revPBE gives ordered Rb₀.₅Li₀.₅Ta₀.₅Nb₀.₅O₃ (No. 160) a formation energy from the elements of -2.34 eV atom⁻¹. vdW-DF gives TaCuIrCo (No. 47) (remark: doubtful: it includes the strain energy of another functional's geometry) a formation energy from the elements of -0.26 eV atom⁻¹. PBE+D3(BJ) predicts that ordered Sb₂S₀.₅Te₂.₅ (No. 6) has a formation energy from the elements of -0.14 eV atom⁻¹. PW91 gives Au4Ag5Sn3 (P3m1) (remark: doubtful: it includes the strain energy of another functional's geometry) a formation energy from the elements of -0.01 eV atom⁻¹. LAK gives InScAl2S6 (Cm) (remark: doubtful: it includes the strain energy of another functional's geometry) a formation energy from the elements of -1.35 eV atom⁻¹. DFT-PBEsol predicts that LiLaF₄ (No. 187) has a formation energy from the elements of -3.50 eV atom⁻¹. DFT (LDA) gives Bi₆Te₅Se (No. 156) a formation energy from the elements of -0.20 eV atom⁻¹. DFT-PBEsol gives Ga₃PAs₂ (No. 186) a formation energy from the elements of -0.33 eV atom⁻¹. As measured, HfTiO4 (orthorhombic alpha-PbO2 type, disordered, Pbcn) has a formation enthalpy of -2034 kJ/mol (powder, 298 K, oxide-melt solution calorimetry with tabulated oxide enthalpies). DFT (LDA) predicts that ordered Hf₀.₅Ti₀.₅O₂ (No. 14) has a formation energy from the elements of -3.68 eV atom⁻¹. As measured, TiN (Fm-3m) has a formation enthalpy of -337.86 kJ/mol, or -1.7508 eV/atom (298 K). DFT (LDA) predicts that titanium nitride has a formation energy from the elements of -2.14 eV atom⁻¹. PET-OMAD-S (machine-learned potential) predicts that TiMo2ReS8 (Imm2) (remark: doubtful: it includes the strain energy of another functional's geometry) has a formation energy from the elements of -0.98 eV atom⁻¹. optB86b-vdW predicts that InGaPSb (P3m1) (remark: doubtful: it includes the strain energy of another functional's geometry) has a formation energy from the elements of -0.09 eV atom⁻¹. PET-OMAD-S+D3(BJ) (machine-learned potential) gives SrMgS2 (R-3m) a formation energy from the elements of -1.96 eV atom⁻¹. PET-MAD-S 1.6 (machine-learned potential) gives ZrTi2Pb2Sn2 (Fmmm) a formation energy from the elements of -0.01 eV atom⁻¹. DFT-PBE gives ordered GeS₁.₅Se₀.₅ (No. 156) (remark: doubtful: it includes the strain energy of another functional's geometry) a formation energy from the elements of -0.15 eV atom⁻¹. DFT-PBE gives Hf₄NiGa₅ (No. 83) a formation energy from the elements of -0.38 eV atom⁻¹. SevenNet-l3i5 (machine-learned potential) predicts that ordered Hf₀.₂₅Zr₀.₇₅O₂ (No. 111) has a formation energy from the elements of -3.35 eV atom⁻¹. DFT-PBE gives Hf2CrN3 (I4/mmm) a formation energy from the elements of -1.34 eV atom⁻¹. DFT-PBE gives TiSiC₂ (No. 156) a formation energy from the elements of -0.16 eV atom⁻¹. MACE-MPA-0 (machine-learned potential) gives CaCu₂GeSe₄ (No. 82) a formation energy from the elements of -0.59 eV atom⁻¹. r2SCAN+rVV10 predicts that SnMoTe₄ (No. 10) (remark: doubtful: it includes the strain energy of another functional's geometry) has a formation energy from the elements of -0.10 eV atom⁻¹. DFT-PBEsol predicts that NiMn (No. 166) (remark: doubtful) has a formation energy from the elements of 0.07 eV atom⁻¹. DFT-PBEsol predicts that BaPbSn₂O₆ (No. 25) has a formation energy from the elements of -1.89 eV atom⁻¹. In the lab, Si3N4 (phase not stated) shows a formation enthalpy of -787.8 kJ/mol (298.15 K). PET-OMat-S (machine-learned potential) predicts that willemite-II Si3N4 (I-43d) has a formation energy from the elements of -1.07 eV atom⁻¹.